PBE predicts that As substituting for S in marcasite FeS2 in Pnnm (1 in 16) (remark: doubtful: the moment doesn't fit the electron count, so bands are partly filled on this k-mesh) has a net spin magnetisation per cell of 0.846 Bohr magnetons and a maximum local spin moment of 0.190 Bohr magnetons. LDA predicts that a free-standing 2D crystal of orthorhombic germanium selenide (1 layer) has an ionization energy of 4.77 eV. Experiment gives GeSe (orthorhombic (GeS-type, Pnma)) an ionisation energy of 5.47 eV (photoemission). PBE gives a (11$\bar{2}$0)-oriented hexagonal NiAg surface in P$\bar{6}$m2 (9.6 Å film) (remark: doubtful) a net magnetization of 0.19 μ_B/atom. PBEsol predicts that the (110) surface of tetragonal BiTaO$_4$ (bismuth tantalate) in I4$_1$/amd (5.3 Å film) has an ionization energy of 7.49 eV. r2SCAN gives orthorhombic Ca$_8$Bi$_3$SbO$_2$ in Amm2 a CBM effective mass of 0.24 mₑ. r2SCAN gives a (110)-oriented orthorhombic PdSn$_4$ surface in Ccce (8.6 Å film) a density of states within about 0.2 eV of the Fermi energy of 0.428 states/eV per atom. PBEsol predicts that a neutral $\mathrm{Va_{Au}}$ center in rhombohedral AuInSe$_2$ in R3m (28-atom cell) (remark: doubtful: the average over energy may be far from the value at the Fermi level itself, and can even change the other way) has a density of states within about 0.4 eV of the Fermi energy of 0.214 states/eV per atom. PBEsol gives B substituting for C (4-fold site) in a sheet of Pb3SiC2 (1 in 8) a unit cell dimension a of 3.333 Å, a z$_{max}$ − z$_{min}$ of the atomic positions of 9.415 Å, an average of the 4 shortest interatomic distances from the doping site of 2.356 Å and an areal strain based on area per atom of -1.236 %. PBEsol predicts that a (110)-oriented L10 CoNi surface in P4/mmm (5.1 Å film) has an average nearest-neighbor distance of 2.398 Å, a slab thickness d between the centres of the outermost atoms of 3.378 Å and a shortest nearest-neighbor distance of 2.391 Å. PBE predicts that a neutral $\mathrm{H_{i}}$ center in enargite-type copper thiophosphate (32-atom cell) (remark: doubtful) has a net spin magnetisation per cell of 0.412 Bohr magnetons and a maximum local spin moment of 0.065 Bohr magnetons. rev-vdW-DF2 gives CrOCl in Pmmn a CBM effective mass of 1.28 mₑ. PBEsol gives orthorhombic ordered Sn$_{0.5}$Ge$_{0.5}$O$_2$ in Cmmm an atomic volume of 10.8 Å³/atom. PBEsol gives orthorhombic ordered Ta$_{0.25}$Nb$_{0.75}$N in Imm2 a formation energy per atom of -1.37 eV/atom. LDA gives a neutral $\mathrm{Cd_{Te}}$ center in rhombohedral PbCdTe$_2$ in R$\bar{3}$m (28-atom cell) a mean radial shift ⟨Δr⟩ of the defect's first neighbours (negative if inward) of -0.007 Å and a largest displacement of a host atom of 0.122 Å. r2SCAN predicts that hexagonal Li$_2$SO in P6$_3$mc has a direction-averaged hole mass m$_h$ (harmonic mean) of 1.228 mₑ. rSCAN gives Hf2Ti2CN3 in R-3m a density of states within about 0.4 eV of the Fermi energy of 0.282 states/eV per atom.